DFT results

When unstrained CdSe (zinc blende, F-43m) is measured, the density is 5.66 g/cm³. HSE06 hybrid DFT gives zinc-blende CdSe (F-43m) (-3% biaxial strain in the (110) plane) a mass per unit volume of 5.654 g/cm³, a ⟨d_NN⟩ of 2.628 Å, a d_min(Cd–first shell) of 2.628 Å, a first-shell Cd bond distance (max.) of 2.645 Å and a lattice strain perpendicular to the (110) planes of 3.038 %. Experimentally, unstrained TiPbO3 (macedonite, tetragonal perovskite, P4mm) has a density of 7.82 g/cm³. r2SCAN meta-GGA predicts that tetragonal perovskite TiPbO3 (+2% equibiaxial strain in (100)) has a mass per unit volume of 7.413 g/cm³, a ⟨d_NN⟩ of 1.981 Å, a d_min(O–first shell) of 1.734 Å, a first-shell O bond distance (max.) of 2.013 Å and a lattice strain perpendicular to the (100) planes of -1.466 %. DFT (PBEsol) gives triclinic Al5Zn (P-1) a mass per unit volume of 3.483 g/cm³, a ⟨d_NN⟩ of 2.790 Å, a lattice parameter a of 2.821 Å, a b of 4.877 Å, a c-axis lattice parameter of 7.439 Å and an avg. NN distance at the Zn site (12 neighbors) of 2.818 Å. HSE06 hybrid DFT gives triclinic Nb5TaZrHfS12 (P1) a mass per unit volume of 5.096 g/cm³, a ⟨d_NN⟩ of 2.434 Å, a lattice parameter a of 7.810 Å, a b of 7.810 Å, a c-axis lattice parameter of 7.815 Å and an average distance from Zr to its 6 nearest neighbors of 2.519 Å. DFT (PBEsol) gives Sn2Pb3S2Te3 (Cm) a mass per unit volume of 7.435 g/cm³, a ⟨d_NN⟩ of 3.015 Å, a lattice parameter a of 7.543 Å, a b of 4.358 Å, a c-axis lattice parameter of 17.93 Å and a ∠(a, c) of the conventional cell of 98.07 deg. r2SCAN meta-GGA gives tetragonal PdIrTa6 (I4/mmm) a mass per unit volume of 16.81 g/cm³, a ⟨d_NN⟩ of 2.805 Å, a lattice parameter a of 4.632 Å, a c-axis lattice parameter of 12.74 Å and an avg. NN distance at the Ta site (14 neighbors) of 2.999 Å. r2SCAN meta-GGA predicts that monoclinic TaScO4 (P2_1/c) has a mass per unit volume of 6.758 g/cm³, a ⟨d_NN⟩ of 1.990 Å, a lattice parameter a of 5.706 Å, a b of 4.775 Å, a c-axis lattice parameter of 5.677 Å and a ∠(a, c) of the conventional cell of 112.9 deg. DFT (PBEsol) gives cubic Au5Sc (F-43m) a mass per unit volume of 15.56 g/cm³, a ⟨d_NN⟩ of 2.841 Å, a lattice parameter a of 7.603 Å and an avg. NN distance at the Sc site (16 neighbors) of 3.187 Å. r2SCAN meta-GGA predicts that orthorhombic TlAgS (Pnma) has a mass per unit volume of 7.842 g/cm³, a ⟨d_NN⟩ of 2.722 Å, a lattice parameter a of 9.223 Å, a b of 4.395 Å, a c-axis lattice parameter of 7.194 Å and an avg. NN distance at the S site (4 neighbors) of 2.670 Å. r2SCAN meta-GGA gives orthorhombic Zn3Hg2CdTe6 (Pmm2) a mass per unit volume of 6.412 g/cm³, a ⟨d_NN⟩ of 2.719 Å, a lattice parameter a of 4.466 Å, a b of 4.470 Å, a c-axis lattice parameter of 19.14 Å and an avg. NN distance at the Te site (4 neighbors) of 2.747 Å. DFT (PBEsol) gives Mn3Pb (P63/mmc) a mass per unit volume of 11.01 g/cm³, a lattice parameter a of 5.516 Å, a c-axis lattice parameter of 4.259 Å and an avg. NN distance at the Pb site (12 neighbors) of 2.781 Å. r2SCAN meta-GGA gives BaPbW2O6 (Fm-3m) a mass per unit volume of 10.32 g/cm³, a ⟨d_NN⟩ of 2.177 Å, a lattice parameter a of 8.043 Å, an average distance from Ba to its 12 nearest neighbors of 2.844 Å and an average distance from Pb to its 12 nearest neighbors of 2.844 Å. HSE06 hybrid DFT gives Ag2CdGeS3Se (Cm) a mass per unit volume of 4.972 g/cm³, a ⟨d_NN⟩ of 2.373 Å, a lattice parameter a of 8.098 Å, a b of 7.987 Å, a c-axis lattice parameter of 7.170 Å and a ∠(a, c) of the conventional cell of 124.0 deg. When SnS2 (P-3m1) is measured, the density is 4.49 g/cm³. r2SCAN meta-GGA gives SnS2 (Pnnm) a mass per unit volume of 3.850 g/cm³, a ⟨d_NN⟩ of 2.357 Å, a lattice parameter a of 5.315 Å, a b of 7.012 Å, a c-axis lattice parameter of 4.231 Å and an avg. NN distance at the Sn site (6 neighbors) of 2.917 Å. r2SCAN meta-GGA gives trigonal AlGaScN3 (P-3m1) a mass per unit volume of 5.256 g/cm³, a ⟨d_NN⟩ of 2.116 Å, a lattice parameter a of 3.014 Å, a c-axis lattice parameter of 14.75 Å and an avg. NN distance at the Ga site (6 neighbors) of 2.127 Å. r2SCAN meta-GGA predicts that Zn7Sb (P-6m2) has a mass per unit volume of 7.068 g/cm³, a ⟨d_NN⟩ of 2.652 Å, a lattice parameter a of 6.191 Å, a c-axis lattice parameter of 4.102 Å and an avg. NN distance at the Zn site (12 neighbors) of 2.905 Å. r2SCAN meta-GGA predicts that tetragonal Bi2PbCd (I-42d) has a mass per unit volume of 7.686 g/cm³, a ⟨d_NN⟩ of 2.931 Å, a lattice parameter a of 6.825 Å, a c-axis lattice parameter of 13.68 Å and an average distance from Pb to its 4 nearest neighbors of 3.014 Å. r2SCAN meta-GGA gives orthorhombic Bi3Al2Ga (Pmn2_1) a mass per unit volume of 6.441 g/cm³, a ⟨d_NN⟩ of 2.753 Å, a lattice parameter a of 4.512 Å, a b of 13.54 Å, a c-axis lattice parameter of 6.334 Å and an avg. NN distance at the Bi site (4 neighbors) of 2.757 Å. When CrTe2 (P-3m1) is measured, a = 3.782, c = 6.02 Å (single crystal, 120 K, single-crystal X-ray diffraction). rVV10 gives 1T-CrTe2 (P-3m1) a mass per unit volume of 6.382 g/cm³, a ⟨d_NN⟩ of 2.724 Å, a lattice parameter a of 3.864 Å, a c-axis lattice parameter of 6.180 Å and an avg. NN distance at the Cr site (6 neighbors) of 2.724 Å. r2SCAN meta-GGA gives tetragonal Sn4NiPd (P4/mmm) a mass per unit volume of 8.256 g/cm³, a ⟨d_NN⟩ of 2.733 Å, a lattice parameter a of 4.479 Å, a c-axis lattice parameter of 6.415 Å and an avg. NN distance at the Ni site (8 neighbors) of 2.721 Å. r2SCAN meta-GGA predicts that Ta5Nb (P4/mmm) has a mass per unit volume of 15.31 g/cm³, a ⟨d_NN⟩ of 2.858 Å, a lattice parameter a of 3.302 Å, a c-axis lattice parameter of 9.926 Å and an avg. NN distance at the Nb site (8 neighbors) of 2.856 Å. r2SCAN+D3(BJ) gives rhombohedral VSe2 (R3m) a mass per unit volume of 5.699 g/cm³, a ⟨d_NN⟩ of 2.488 Å, a lattice parameter a of 3.330 Å, a c-axis lattice parameter of 19.02 Å and an avg. NN distance at the Se site (3 neighbors) of 2.488 Å. When TeO2 (paratellurite, P41212) is measured, the density is 6 g/cm³ (293 K). r2SCAN+D3(BJ) gives orthorhombic TeO2 (Pmc2_1) a mass per unit volume of 5.751 g/cm³, a ⟨d_NN⟩ of 1.875 Å, a lattice parameter a of 5.329 Å, a b of 4.405 Å, a c-axis lattice parameter of 15.71 Å and an avg. NN distance at the Te site (3 neighbors) of 1.909 Å. r2SCAN+D3(BJ) gives trigonal TiWSe3Te (P3m1) a mass per unit volume of 7.397 g/cm³, a ⟨d_NN⟩ of 2.595 Å, a lattice parameter a of 3.412 Å, a c-axis lattice parameter of 26.55 Å and an avg. NN distance at the Ti site (6 neighbors) of 2.638 Å. r2SCAN+rVV10 predicts that trigonal Hf2SSe2Te (P3m1) has a mass per unit volume of 7.233 g/cm³, a ⟨d_NN⟩ of 2.662 Å, a lattice parameter a of 3.769 Å, a c-axis lattice parameter of 12.59 Å and an avg. NN distance at the Hf site (6 neighbors) of 2.691 Å. r2SCAN meta-GGA predicts that BaLu2O4 (Fd-3m) has a mass per unit volume of 7.810 g/cm³, a ⟨d_NN⟩ of 2.289 Å, a lattice parameter a of 9.788 Å and an avg. NN distance at the Lu site (6 neighbors) of 2.257 Å. DFT (PBEsol) predicts that orthorhombic Pt5PdAg2 (Amm2) has a mass per unit volume of 17.56 g/cm³, a ⟨d_NN⟩ of 2.705 Å, a lattice parameter a of 4.607 Å, a b of 5.508 Å, a c-axis lattice parameter of 9.670 Å and an average distance from Ag to its 12 nearest neighbors of 2.797 Å. r2SCAN meta-GGA gives orthorhombic RhRuMo4W2 (Pmmm) a mass per unit volume of 12.96 g/cm³, a ⟨d_NN⟩ of 2.538 Å, a lattice parameter a of 4.939 Å, a b of 4.947 Å, a c-axis lattice parameter of 5.009 Å and an avg. NN distance at the Rh site (12 neighbors) of 2.780 Å. As measured, unstrained Ba (cubic, Im-3m) has a density of 3.62 g/cm³. r2SCAN meta-GGA predicts that bcc Ba (+3% equibiaxial strain in (001)) has a mass per unit volume of 3.386 g/cm³, a ⟨d_NN⟩ of 4.442 Å, a d_min(Ba–first shell) of 4.442 Å, a first-shell Ba bond distance (max.) of 4.442 Å and a lattice strain perpendicular to the (001) planes of -2.529 %. r2SCAN+D3(BJ) gives rhombohedral HfSnS4 (R3m) a mass per unit volume of 5.266 g/cm³, a ⟨d_NN⟩ of 2.583 Å, a lattice parameter a of 3.547 Å, a c-axis lattice parameter of 36.94 Å and an avg. NN distance at the Hf site (6 neighbors) of 2.567 Å. r2SCAN+D3(BJ) gives triclinic Au2P2SeS3 (P1) a mass per unit volume of 5.923 g/cm³, a ⟨d_NN⟩ of 2.130 Å, a lattice parameter a of 5.610 Å, a b of 5.611 Å, a c-axis lattice parameter of 6.131 Å and a mean nearest-neighbor distance d_NN(S) of 2.057 Å. r2SCAN meta-GGA gives tetragonal Al4N2PAs (I-42m) a mass per unit volume of 3.301 g/cm³, a ⟨d_NN⟩ of 2.077 Å, a lattice parameter a of 4.969 Å, a c-axis lattice parameter of 9.855 Å and an average distance from Al to its 4 nearest neighbors of 2.159 Å.